Task: estimate the DFT-PBEsol result for NaSrScF6 [P312] (remark: doubtful: two programs disagree under PBEsol).
Answer: calculated band-gap energy 7.1 eV

Task: estimate the r2SCAN+rVV10 result for iron(III) tantalate [I-4m2, No. 119] ((001)-plane biaxial strain: -3.6%) (remark: doubtful: the result may have an error that comes from the set-up or the analysis).
Answer: largest on-site spin moment 3.895 μ_B
When unstrained FeTaO4 (P42/mnm) is measured, the ordered moment is 2.96 μB (for Fe, 77 K).

Q: What does SevenNet-0 (machine-learned potential) give for CuSc2O [R3m, No. 160] ((0001)-plane biaxial strain: -3%)?
A: The V/N is 13 Å3/atom.

Task: estimate the SevenNet-l3i5 (machine-learned potential) result for NiO [R-3m] (-0.75% uniaxial strain along [11-20]).
Answer: maximum phonon frequency at Γ (simulation cell) 388.6 1/cm, strain energy per atom 0.329 meV per atom and stress along the uniaxial loading direction (positive for tension) -1.484 GPa

Task: estimate the r2SCAN+SOC result for V4PdSi5 [P4/mmm, No. 123].
Answer: V/N 13 Å3/atom

Task: estimate the DFT-PBEsol result for BaGa2SiSe6 [P1].
Answer: ΔE_f -0.9 eV/atom

Task: estimate the vdW-DF-cx result for ZnTl2 [I4/mcm, No. 140].
Answer: calculated band-gap energy 0.0 eV

Task: estimate the DFT-HSE06 result for In3AlSbAs3 [Pmm2] (on the lattice of In3AlSbP3) (remark: without LO-TO splitting).
Answer: maximum zone-center phonon frequency (no LO-TO splitting) 370 1/cm

Q: What does r2SCAN+D3(BJ) give for t-selenium ((10-10)-plane biaxial strain: -0.75%)?
A: The V/N is 27 Å3/atom.
Experimentally, unstrained Se (P3221) has a volume of 27.10 Å³/atom (diffraction).

Q: What does DFT-PBEsol give for Nd2AuZnSi2 [P-6m2, No. 187] (pressurized to 4 GPa)?
A: The DOS spin polarization near E_F is 92.56 % and the largest on-site spin moment is 3.291 μ_B.

Q: What does HSE06+BSE give for YSI [Pmmn, No. 59]?
A: The E_B of the lowest-lying direct exciton is 0.549 eV and the refractive index at 589 nm including excitonic effects is 2.438.

Task: estimate the PET-OMAD-S+D3(BJ) (machine-learned potential) result for KMgAgTe2 [I-4m2, No. 119].
Answer: ΔE_f -0.7 eV/atom